Calculated properties

formula, space group, system, theory, remark, V/N [Å³/atom], expt.
HfSiC2, P63mc, at 5 GPa, WC, -, 12.7, -
W2GaC, P63/mmc, -, PBEsol, -, 13.1, -
Cd2Al, P-62m, -, HISS, -, 21.2, -
Sc2PbS4, R-3m, -, r2SCAN+D3(BJ), -, 25.5, Sc2PbS4 (Pnma): volume = 21.40 Å³/atom (diffraction)
ordered In0.5Al0.5N, P3m1, uniaxially strained by +0.5% along [0001], PBEsol, -, 12.9, -
Sr2Tl3GaP4, Cm, -, PET-MAD-S 1.6 (machine-learned potential), -, 26.5, -
CdIn2SnAs4, I-42m, -, HISS, -, 27.9, -
orthorhombic LaGaO3, -, (001) plane strained biaxially by -1.5%, PBEsol, -, 11.5, unstrained LaGaO3 (Pnma): volume = 11.78 Å³/atom (diffraction)
TiV2S4Se2, P-3m1, -, vdW-DF2, -, 21.5, -
cubic BaFeO3, Pm-3m, -1.2% biaxial strain in the (111) plane, LAK, -, 12.4, "unstrained BaFeO3 (R3m): volume = 13.08 Å³/atom (293 K, diffraction)"
Pt4AgTi5, Pmmm, -, MACE-MPA-0 (machine-learned potential), -, 15.9, -
Mg2Hg2STe3, R3m, -, r2SCAN, -, 32.0, -
HfIn2Al, I-4m2, -, HSE06, -, 20.5, -
D019 Fe3Sn, P63/mmc, uniaxially strained by -0.5% along [1-100], HSE12, -, 15.0, unstrained Fe3Sn (P63/mmc): volume = 13.98 Å³/atom (diffraction)
TiVSn2O8, Immm, -, mBEEF, -, 11.2, -
TaRuIrCo, Pmmm, -, PET-OMat-S (machine-learned potential), -, 14.0, -
SrPdZn2In, Imm2, -, PBEsol, -, 21.2, -
full-Heusler TaFe2Al, Fm-3m, at 4 GPa, LDA, -, 12.0, -
VNb, Fd-3m, -, MACE-MPA-0 (machine-learned potential), -, 16.0, -
Zr2HgI2Br2, C2/m, -, PET-OMAD-S (machine-learned potential), -, 31.8, -
Ba2AgAuO4, C2/m, -, B1WC, -, 17.3, -
Na2GeN2, I4/mmm, -, HSEsol, -, 16.0, -
SrLa2InN, P4/mmm, -, r2SCAN, -, 27.7, -
Ga3NAs2, P3m1, (10-10) plane strained biaxially by +1.2%, PBEsol, -, 19.0, -
ZrTi2Pd3Si3, P3m1, -, PBEsol, -, 17.0, -
Hf2SiN, P63/mmc, -, MS2, -, 14.5, -
Ba2MnO2Cl2, I4/mmm, -, r2SCAN+rVV10, not the ground state, 20.5, -
LaCuSeTe, R-3m, -, PBEsol, -, 26.1, -
Cs2TeI6, Fm-3m, -, AM05, -, 46.2, -
BaAgO2, P4/mmm, -, HSE06, -, 16.7, -
TaCuCo4, F-43m, -, r2SCAN, -, 12.1, -
TiZrSe3Te, P3m1, -, vdW-DF3-opt2, -, 24.3, -